GaBaIO6 in P312 was studied in r2SCAN, where its modulus of elasticity in shear equals 43.7 GPa, its Young's modulus E equals 114 GPa, its Poisson's ratio ν equals 0.31, its calculated density equals 5.32 g/cm³, its bulk modulus B equals 93.5 GPa and its universal anisotropy equals 1.1. In4Bi2S9 in P-3c1 was studied in r2SCAN, where its bulk modulus equals 76 GPa. Within r²SCAN+rVV10, LaRbCs2Cl6 in C2/m is found to have a centroid of the occupied La 4f PDOS (E_VBM = 0) of -0.39 eV, a n(Cl 3p) per atom summed over filled states of 5.6 and a centroid of the occupied Cl 3p PDOS (E_VBM = 0) of -0.63 eV. TiMn3 in C2/m was studied in r2SCAN, where its plasma frequency equals 1.21 eV, its root-mean-square Fermi velocity equals 1.18 ×10⁵ m/s, its resistivity–mean free path product (ρλ) equals 43.2 ×10⁻¹⁶ Ω m², its ω_p,min equals 1.00 eV, its largest principal plasma frequency equals 1.33 eV and its best-axis ρλ equals 33.9 ×10⁻¹⁶ Ω m². Within r2SCAN, SnAl4Zn3Sr2 in P-4m2 is found to have a Fermi-level DOS projected onto Sr 4d orbitals (per eV per Sr atom) of 0.34, a Fermi-level DOS projected onto Zn 3d orbitals (per eV per Zn atom) of 0.009, a Fermi-level DOS projected onto Al 3p orbitals (per eV per Al atom) of 0.28, a Fermi-level DOS projected onto Sn 5s orbitals (per eV per Sn atom) of 0.034 and a Fermi-level DOS projected onto Sn 5p orbitals (per eV per Sn atom) of 0.19. Mo3Ta in P2_1/m was studied in r2SCAN, where its atomic volume equals 16.1 A^3/atom. Within r2SCAN, FeCeH5 in Immm is found to have an ε″ (interband, 3 eV) of 5.2 and an ε″ (interband, 5 eV) of 6.4. Within r2SCAN, Ti8C4O3N in R-3m is found to have a n(N 2p) per atom summed over filled states of 4.2 and an occupied N 2p band center relative to the Fermi level of -5.01 eV. InAgBaSe3 in P2_1/m was studied in r²SCAN+rVV10, where its principal EFG component V_zz at the Ag site equals -0.87 ×10²¹ V/m², its EFG asymmetry (Ag) equals 0.65, its principal EFG component V_zz at the Ba site equals 3.73 ×10²¹ V/m², its EFG asymmetry (Ba) equals 0.44, its magnitude of C_Q(Ba) equals 21.3 MHz and its maximum barium nuclear quadrupole resonance (NQR) frequency equals 11.0 MHz. Ga3RuY10 in P6_3/mmc was studied in r2SCAN, where its magnitude of C_Q(Ga) equals 16.7 MHz and its maximum gallium nuclear quadrupole resonance (NQR) frequency equals 9.20 MHz. Zn9Pd2La3 in Immm was studied in r2SCAN, where its principal EFG component V_zz at the Pd site equals 9.29 ×10²¹ V/m², its EFG asymmetry (Pd) equals 0.58, its magnitude of C_Q(Pd) equals 148 MHz and its maximum palladium nuclear quadrupole resonance (NQR) frequency equals 42.0 MHz. U3ScO10 in P-1 was studied in r²SCAN+U, where its formation energy per atom equals -3.40 eV atom⁻¹. Fe13Ge2 in P-1 was studied in r2SCAN, where its atomic volume equals 11.9 A^3/atom. Ti6CoSe2 in P-62m was studied in r2SCAN, where its width of the hyperbolic region equals 0.00 eV and its mean imaginary dielectric constant ε₂ due to interband transitions at wavelengths of 800 to 2500 nm equals 45. Within r²SCAN+rVV10, Bi3Li2KSe6 in C2/m is found to have a n(K 3p) per atom summed over filled states of 6.0, a centroid of the occupied K 3p PDOS (E_VBM = 0) of -13.10 eV, a n(Bi 6s) per atom summed over filled states of 2.0, a centroid of the occupied Bi 6s PDOS (E_VBM = 0) of -9.97 eV, a n(Bi 6p) per atom summed over filled states of 2.3 and a n(Se 4p) per atom summed over filled states of 4.8. Within r2SCAN, IrBa3O6 in P4/mnc is found to have a calculated density of 6.92 g/cm³. Within r2SCAN, Na3In2P3O12 in C2/c is found to have a bulk modulus of 89 GPa. Ca2Cu3GaGe4 in P-4m2 was studied in r2SCAN, where its principal EFG component V_zz at the Ca site equals 1.37 ×10²¹ V/m², its EFG asymmetry (Ca) equals 0.42, its magnitude of C_Q(Ca) equals 1.35 MHz, its maximum calcium nuclear quadrupole resonance (NQR) frequency equals 0.284 MHz, its principal EFG component V_zz at the Ga site equals -3.17 ×10²¹ V/m² and its EFG asymmetry (Ga) equals 0.00. Ba5NbN4F2 in Amm2 was studied in r2SCAN, where its ⟨V_Bader⟩(Ba) equals 27.0 Å^3, its ⟨V_Bader⟩(Nb) equals 12.9 Å^3, its ⟨V_Bader⟩(N) equals 19.4 Å^3 and its ⟨V_Bader⟩(F) equals 15.3 Å^3. Within r2SCAN, Ga6PtRuBa2 in R-3m is found to have a mean imaginary dielectric constant ε₂ due to interband transitions at wavelengths of 800 to 2500 nm of 33. Within r2SCAN, ZrCo2RuB in P4/mmm is found to have a Fermi-level DOS projected onto Zr 4d orbitals (per eV per Zr atom) of 0.068, a Fermi-level DOS projected onto Co 3d orbitals (per eV per Co atom) of 0.62, a Fermi-level DOS projected onto Ru 4d orbitals (per eV per Ru atom) of 0.45 and a Fermi-level DOS projected onto B 2p orbitals (per eV per B atom) of 0.039. Within r²SCAN+rVV10, NaScSnCl6 in P-31c is found to have a formation energy per atom of -1.97 eV atom⁻¹. Ir4Ni3V2 in C2/m was studied in r2SCAN, where its shortest Ni–Ni distance equals 2.55 angstrom, its shortest Ir–Ir distance equals 2.56 angstrom, its nearest-neighbour bond length d(Ni–Ir) equals 2.56 angstrom and its nearest-neighbour bond length d(V–Ir) equals 2.57 angstrom. Within r²SCAN+rVV10, S2BrCl in P1 is found to have a splitting of the top two valence bands of 0.05 eV. Mg8La5Ge8 in C2/m was studied in r2SCAN, where its formation energy per atom equals -0.69 eV atom⁻¹. Mn3SiO4F2 in Pnma was studied in r²SCAN+U, where its n(F 2p) per atom summed over filled states equals 5.7 and its centroid of the occupied F 2p PDOS (E_VBM = 0) equals -5.05 eV. NiCuRb2Cl6 in I4/mmm was studied in r²SCAN+U shifted to the HSE06 gap, where its RI at 589 nm (polarization ⊥ c) equals 2.27 and its refractive index along the c axis at 589 nm equals 1.90. Within r²SCAN+rVV10, HgIn2NpCl6 in R3 is found to have a magnetization of 0.10 T. Within r²SCAN+rVV10, claudetite I (diarsenic trioxide) is found to have an atomic volume of 15.2 A^3/atom. Experimentally, As2O3 (P21/c) has a volume of 15.41 Å³/atom (diffraction). Ag2CuNpO6 in C2/m was studied in r²SCAN+U, where its principal EFG component V_zz at the Ag site equals -7.35 ×10²¹ V/m², its EFG asymmetry (Ag) equals 0.70, its principal EFG component V_zz at the Cu site equals -8.83 ×10²¹ V/m², its EFG asymmetry (Cu) equals 0.06, its magnitude of C_Q(Cu) equals 47.0 MHz and its maximum copper nuclear quadrupole resonance (NQR) frequency equals 23.5 MHz. InMg2 in P-1 was studied in r2SCAN, where its ε″ (interband, 0.5 eV) equals 116, its ε″ (interband, 0.75 eV) equals 61, its ε″ (interband, 1 eV) equals 39, its ε″ (interband, 1.25 eV) equals 49, its ε″ (interband, 1.5 eV) equals 42 and its ε″ (interband, 2 eV) equals 18. Within r2SCAN, Sn3Zn2O8 in C2/m (remark: elastically unstable) is found to have an elastic tensor component C46 of -36.4 GPa.